DFT results

HSE gives Al17O21N3 in P1, No. 1 a calculated E_g^dir of 5.93 eV, a mass density of 3.72 g/cm^3 and an energy relative to competing phases of 50 meV/atom.
HSE gives ordered Ta0.5Nb0.5O2 in C2/m, No. 12 a calculated E_g^dir of 1.15 eV.
HSE predicts that SrO2 in Pnma, No. 62 has a calculated E_g^dir of 4.60 eV.
r2SCAN+U predicts that ZnSO4 in Cmcm, No. 63 has a calculated E_g^dir of 4.97 eV.
HSEsol predicts that Mn2HgCuO6 in C2/m, No. 12 has a calculated E_g^dir of 2.73 eV, a calculated band gap with SOC of 2.40 eV, a mass density of 5.58 g/cm^3 and an energy relative to competing phases of 24 meV/atom.
HSE gives TcK2Br6 in Fm-3m, No. 225 a calculated E_g^dir of 2.50 eV.
r²SCAN predicts that Ag2SrSiS4 in I-42m, No. 121 has a calculated E_g^dir of 1.80 eV.
HSE predicts that In2GeSe in I-42d, No. 122 has a calculated E_g^dir of 0.42 eV.
r2SCAN0 predicts that MoLuO4 in P2/c, No. 13 has a calculated E_g^dir of 2.89 eV, a mass density of 8.05 g/cm^3 and an energy relative to competing phases of -30 meV/atom.
HSE gives AlInMgS4 in I-4, No. 82 a calculated E_g^dir of 3.77 eV.
HSE predicts that CrLaOTe2 in Pnma, No. 62 has a calculated E_g^dir of 1.33 eV and a calculated band gap with SOC of 0.54 eV.
HSE gives Sr2Sb2O7 in Imma, No. 74 a calculated E_g^dir of 3.63 eV.
HSE predicts that Ra3Sc4O9 in R-3m has a calculated E_g^dir of 5.21 eV.
Experiment gives CuLaOTe (P4/nmm) a band gap of 2.4 eV (powder, optical measurement). HSE predicts that CuLaOTe in P4/nmm, No. 129 has a calculated E_g^dir of 2.21 eV.
HSE predicts that SnCdAg2SeS3 in Pc, No. 7 has a calculated E_g^dir of 1.41 eV.
r2SCAN+rVV10 gives SrWN3 in P21/c a calculated E_g^dir of 1.33 eV.